Calculated properties

| Crystal | Space group | Method | Remark | Result | measured |
|---|---|---|---|---|---|
| Ag3 F3 O3 W1 | #146 | r2SCAN | - | gap slope with pressure -13.7 meV/GPa; calculated gap slope with log volume 0.70 eV; calculated least direct gap slope with log volume 1.04 eV; hydrostatic bulk modulus 51.3 GPa | - |
| Ba2 Cu2 O13 P2 Te2 | #15 | r2SCAN | - | gap slope with pressure -0.2 meV/GPa; calculated gap slope with log volume 0.01 eV; calculated least direct gap slope with log volume -1.17 eV; log moment slope with log volume 0.07; hydrostatic bulk modulus 53.9 GPa | - |
| Ba6 S5 Te1 | #12 | r2SCAN+rVV10 | - | gap slope with pressure -45.2 meV/GPa; calculated gap slope with log volume 1.95 eV; calculated least direct gap slope with log volume 2.21 eV; hydrostatic bulk modulus 43.2 GPa | - |
| C12H6KN4O2S | #11 | r2SCAN+rVV10 | - | gap slope with pressure -122 meV/GPa; calculated gap slope with log volume 1.80 eV; calculated least direct gap slope with log volume 0.55 eV; log moment slope with log volume 0.03; hydrostatic bulk modulus 14.8 GPa | - |
| Ba1 Cu1 O5 Tm2 | #62 | r2SCAN | 4f levels left out; 4f moments left out | gap slope with pressure 1.2 meV/GPa; calculated gap slope with log volume -0.16 eV; calculated least direct gap slope with log volume -0.14 eV; log moment slope with log volume 0.05; hydrostatic bulk modulus 141 GPa | - |
| Bi2 Se2 Te1 | #71 | r2SCAN+rVV10 | - | gap slope with pressure -193 meV/GPa; calculated gap slope with log volume 4.24 eV; calculated least direct gap slope with log volume 4.24 eV; hydrostatic bulk modulus 22.0 GPa | - |
| zirconium triselenide | #63 | r2SCAN+rVV10 | - | gap slope with pressure -138 meV/GPa; calculated gap slope with log volume 4.51 eV; hydrostatic bulk modulus 32.7 GPa | - |
| O8 Pt3 Sr2 | #12 | r2SCAN | - | gap slope with pressure 9.1 meV/GPa; calculated gap slope with log volume -1.11 eV; calculated least direct gap slope with log volume -1.25 eV; hydrostatic bulk modulus 122 GPa | - |
| beryllium monosulfide | #160 | r2SCAN | - | gap slope with pressure -22.4 meV/GPa; calculated gap slope with log volume 2.18 eV; calculated least direct gap slope with log volume 0.74 eV; hydrostatic bulk modulus 97.5 GPa | BeS (F-43m): bulk modulus 105 GPa |
| Fe2CrSi | Fm-3m | r2SCAN | - | gap slope with pressure -1.7 meV/GPa; calculated gap slope with log volume 0.43 eV; calculated least direct gap slope with log volume 1.44 eV; log moment slope with log volume 1.01; hydrostatic bulk modulus 258 GPa | - |
| Ba4Zr3O10 | I4/mmm | r2SCAN | - | gap slope with pressure 16.5 meV/GPa; calculated gap slope with log volume -2.27 eV; calculated least direct gap slope with log volume -0.96 eV; hydrostatic bulk modulus 138 GPa | - |
| sodium vanadium oxyphosphate | #14 | r2SCAN+U | - | gap slope with pressure -17.7 meV/GPa; calculated gap slope with log volume 1.68 eV; calculated least direct gap slope with log volume 1.56 eV; log moment slope with log volume 0.32; hydrostatic bulk modulus 94.9 GPa | - |
| Ba4 O10 Pt1 Ti2 | #64 | r2SCAN | - | gap slope with pressure 11.4 meV/GPa; calculated gap slope with log volume -1.16 eV; calculated least direct gap slope with log volume -0.87 eV; hydrostatic bulk modulus 102 GPa | - |
| C10H16N2S4 | #2 | r2SCAN+rVV10 | - | gap slope with pressure -61.1 meV/GPa; calculated gap slope with log volume 0.67 eV; calculated least direct gap slope with log volume 0.66 eV; hydrostatic bulk modulus 11.0 GPa | - |
| YAuS2 | P63/mmc | r2SCAN+rVV10 | - | gap slope with pressure -62.7 meV/GPa; calculated gap slope with log volume 3.39 eV; calculated least direct gap slope with log volume 4.35 eV; hydrostatic bulk modulus 54.0 GPa | - |
| Ag6 F12 V1 | #148 | r2SCAN | - | gap slope with pressure 13.7 meV/GPa; calculated gap slope with log volume -0.64 eV; calculated least direct gap slope with log volume -0.67 eV; log moment slope with log volume -3.66; hydrostatic bulk modulus 46.6 GPa | - |
| Pb5Al3F19 | I4cm | r2SCAN | - | gap slope with pressure -11.7 meV/GPa; calculated gap slope with log volume 0.47 eV; calculated least direct gap slope with log volume 0.61 eV; hydrostatic bulk modulus 40.3 GPa | - |
| C12H12I3N2Sb | #2 | r2SCAN+rVV10 | - | gap slope with pressure -238 meV/GPa; calculated gap slope with log volume 2.00 eV; calculated least direct gap slope with log volume 2.00 eV; hydrostatic bulk modulus 8.4 GPa | - |
| CaIrO3-type diiron trioxide | - | r2SCAN+U | - | gap slope with pressure -14.5 meV/GPa; calculated gap slope with log volume 2.77 eV; log moment slope with log volume 0.14; hydrostatic bulk modulus 191 GPa | Fe2O3 (corundum type (alpha), R-3c): bulk modulus 207 GPa (single crystal, single-crystal XRD compression) |
| Ca1 Co1 O4 Sn1 | #74 | r2SCAN+U | - | gap slope with pressure 14.7 meV/GPa; calculated gap slope with log volume -2.00 eV; calculated least direct gap slope with log volume -2.00 eV; log moment slope with log volume 0.05; hydrostatic bulk modulus 136 GPa | - |
| BiFeO4 | I41/a | r2SCAN+U | - | gap slope with pressure 10.1 meV/GPa; calculated gap slope with log volume -1.43 eV; calculated least direct gap slope with log volume -1.09 eV; log moment slope with log volume 0.14; hydrostatic bulk modulus 142 GPa | - |
| Ba2 O6 Pr1 Ru1 | #225 | r2SCAN | 4f levels left out; 4f moments left out | gap slope with pressure -9.3 meV/GPa; calculated gap slope with log volume 1.30 eV; calculated least direct gap slope with log volume 1.13 eV; log moment slope with log volume 0.15; hydrostatic bulk modulus 140 GPa | - |
| Ac1 Au1 H1 Sb1 | #156 | r2SCAN | - | gap slope with pressure -20.9 meV/GPa; calculated gap slope with log volume 1.45 eV; calculated least direct gap slope with log volume -2.38 eV; hydrostatic bulk modulus 69.3 GPa | - |
| ordered Sr0.25Ca0.75S | #123 | r2SCAN | - | gap slope with pressure -37.8 meV/GPa; calculated gap slope with log volume 2.21 eV; calculated least direct gap slope with log volume 2.21 eV; hydrostatic bulk modulus 58.5 GPa | - |
| Br4 Pd1 Rb1 Tl1 | #47 | r2SCAN+rVV10 | - | gap slope with pressure -158 meV/GPa; calculated gap slope with log volume 2.48 eV; calculated least direct gap slope with log volume 2.45 eV; hydrostatic bulk modulus 15.7 GPa | - |
| MnFeSe2 | P-4m2 | r2SCAN+rVV10 | - | gap slope with pressure -23.0 meV/GPa; calculated gap slope with log volume 0.51 eV; calculated least direct gap slope with log volume 0.51 eV; log moment slope with log volume 0.19; hydrostatic bulk modulus 22.1 GPa | - |
| C8H8N18O8 | P-1 | r2SCAN+rVV10 | - | gap slope with pressure -60.0 meV/GPa; calculated gap slope with log volume 1.05 eV; calculated least direct gap slope with log volume 0.90 eV; hydrostatic bulk modulus 17.5 GPa | - |
| silver(I) hexafluoroantimonate | #206 | r2SCAN | - | gap slope with pressure -84.1 meV/GPa; calculated gap slope with log volume 3.01 eV; calculated least direct gap slope with log volume 3.01 eV; hydrostatic bulk modulus 35.8 GPa | - |
| LiErS2 | R-3m | r2SCAN | 4f levels left out | gap slope with pressure -81.7 meV/GPa; calculated gap slope with log volume 4.23 eV; calculated least direct gap slope with log volume 2.47 eV; hydrostatic bulk modulus 51.8 GPa | - |
| Ge2 Mn2 O7 | #12 | r2SCAN+U | - | gap slope with pressure 7.4 meV/GPa; calculated gap slope with log volume -0.95 eV; calculated least direct gap slope with log volume -0.57 eV; log moment slope with log volume 0.21; hydrostatic bulk modulus 128 GPa | - |
| NaCl-type lithium iodide | - | r2SCAN+rVV10 | - | gap slope with pressure 4.1 meV/GPa; calculated gap slope with log volume -0.09 eV; calculated least direct gap slope with log volume -4.71 eV; hydrostatic bulk modulus 22.7 GPa | bulk modulus 17.26 GPa (NaCl structure, ultrasonic) |
| As1 Bi1 Cr1 O6 | #5 | r2SCAN+U | - | gap slope with pressure -29.6 meV/GPa; calculated gap slope with log volume 4.48 eV; calculated least direct gap slope with log volume 4.44 eV; log moment slope with log volume 0.25; hydrostatic bulk modulus 151 GPa | - |